rhombohedral ScInO$_3$ (No. 155) (+2% biaxial strain in the (0001) plane) was studied in PBE0, where its calculated direct band gap equals 5.092 eV.

orthorhombic KLaZr$_2$O$_6$ (No. 25) (at 4 GPa) was studied in HSE06@PBE, where its calculated direct band gap equals 5.399 eV.

Experiment gives unstrained RbCl (Fm-3m) a band gap of 8.3 eV. RbCl (Pm-3m) (-1.2% biaxial strain in the (110) plane) was studied in GW (G0W0 from PBEsol), where its calculated direct band gap equals 7.792 eV.

trigonal HfSnSSe$_3$ (No. 156) (+3% biaxial strain in the (0001) plane, other dimensions held) was studied in GW (G0W0 from PBE), where its calculated direct band gap equals 1.622 eV.

Experimentally, BaTiO3 (tetragonal, P4mm) has a smallest direct gap of 3.05 eV (single crystal, 298 K, from k^2 extrapolation, optical absorption edge). rhombohedral BaTiO$_3$ was studied in GW (G0W0 from LDA), where its calculated direct band gap equals 4.787 eV.

CsCdF₂I (Pmmm) (+1% biaxial strain in the (001) plane) was studied in GGA-PBEsol, where its calculated direct band gap equals 2.110 eV.

BaSrZr2O6 (P4/mmm) (+2% biaxial strain in the (001) plane) was studied in GGA-PBE, where its calculated direct band gap equals 3.397 eV.

Within PBE0@PBE, rhombohedral YAlSe$_3$ (No. 155) (-2% biaxial strain in the (0001) plane) is found to have a calculated direct band gap of 2.764 eV.

Within HSE, rhombohedral La$_2$GeBr$_2$ (No. 166) is found to have a calculated direct band gap of 0.763 eV.

Experimentally, unstrained SnS2 (P-3m1) has a smallest direct gap of 2.88 eV (optical measurement). Within HSEsol, cubic SnS$_2$ (No. 227) (+2% uniaxial strain along [110]) is found to have a calculated direct band gap of 2.006 eV.

Within GGA-PBEsol, KYPdO3 (Imm2) is found to have a calculated direct band gap of 0.896 eV.

Within HSEsol, tetragonal CdPbO$_2$ (No. 129) is found to have a calculated direct band gap of 2.417 eV.